First-principles data

[rigid-ion Morse (force field)] SnGeSi2O8 (P2/m), +1.5% biaxial strain in the (001) plane, other dimensions held: E_strain = 8.187 meV per atom, mean in-plane stress (negative in compression) = 9.004 GPa
[SevenNet-l3i5 (machine-learned potential)] strontium zirconium ruthenium oxide (Sr₃ZrRuO₇) (I4mm, No. 107): shear modulus (VRH average) = 65.24 GPa, E_VRH = 168.4 GPa, elastic stiffness constant C11 = 260.1 GPa, elastic stiffness constant C12 = 62.93 GPa, elastic stiffness constant C13 = 80.24 GPa, elastic stiffness constant C33 = 238.0 GPa
[PET-OMat-S (machine-learned potential)] GeBi₂Se₂Te₂ (Imm2, No. 44): heat of formation = -0.14 eV atom⁻¹
[PBEsol] Si3C (P-4m2), +2.4% biaxial strain in the (001) plane: volume per atom = 15.0 Å³/atom
[LDA] β-HfNI: computed direct gap E_g,dir = 2.113 eV
[PBEsol] Al₃As₂Sb (Cm, No. 8): computed direct gap E_g,dir = 0.972 eV
[r²SCAN] CdAs2 (I4122), +1% biaxial strain in the (001) plane: unit-cell parameter a = 8.134 Å, unit-cell edge length c = 4.677 Å, mass per unit volume = 5.629 g/cm³, average nearest-neighbor distance = 2.541 Å, shortest As–neighbor distance in the first coordination shell = 2.445 Å, longest As bond length in the first coordination shell = 2.734 Å; vs measured: unstrained CdAs2 (I4122): a = 7.954, c = 4.678 Å; unstrained CdAs2 (tetragonal, I4122): density 5.64 g/cm³
[PBE+D3(BJ)] ZnGeN₂ (P6̄m2, No. 187), at 0.5 GPa: unit-cell parameter a = 3.297 Å, mass per unit volume = 5.486 g/cm³, average nearest-neighbor distance = 1.903 Å, shortest Ge–neighbor distance in the first coordination shell = 1.903 Å, longest Ge bond length in the first coordination shell = 1.903 Å, ΔV/V_0 = -0.921 %
[PBE] yttrium palladium aluminum oxide (YPdAlO₄) (I4mm, No. 107): heat of formation = -2.02 eV atom⁻¹
[SevenNet-l3i5 (machine-learned potential)] La2Si2O7 (Cmc21) (remark: without LO-TO splitting): highest Γ-point phonon frequency = 912 cm-1
[PBEsol] W3MoCrN5 (P3m1), +1% uniaxial strain along [0001], other dimensions held: density of electronic states g(E) within roughly 0.2 eV on either side of the Fermi level = 0.640 states/eV per atom, spin polarization near the Fermi level = 13.66 %, E_strain = 2.184 meV per atom, uniaxial tensile stress (negative in compression) = 7.796 GPa
[PBE] indium aluminum phosphide (In₂Al₅P₇) (R3m, No. 160), at the lattice parameters of In₂Ga₅P₇: electron effective mass = 0.37 m₀
[PBE] potassium lanthanum tin oxide (KLaSn₂O₆) (P4/mmm, No. 123), +2% biaxial (110) strain at constant perpendicular cell length (remark: doubtful): computed band gap E_g = 0.80 eV
[PET-OMat-S (machine-learned potential)] L12 AgPt3 (Pm-3m): volume per atom = 16.0 Å³/atom; vs measured: volume 14.83 Å³/atom (diffraction)
[PBEsol] lead selenide (PbSe) (Fm3̄m, No. 225), at the lattice parameters of PbS: polycrystalline longitudinal sound velocity = 3.750 km/s, aggregate shear-wave velocity V_S = 1.974 km/s, Debye characteristic temperature from elastic data = 222.7 K; vs measured: unstrained PbSe (Fm-3m): longitudinal speed of sound 3200 m/s (300 K, ultrasonic pulse-echo), Debye temperature 138 K (200 K, calorimetric); unstrained PbSe (NaCl type, Fm-3m): transverse speed of sound 1760 m/s
[GLLB-SC] hafnium zirconium sulfide (HfZrS₄) (P3̄m1, No. 164), under uniaxial strain of -1.6% in the [11̄00] direction: hole conductivity effective mass (directional harmonic mean) = 0.701 m₀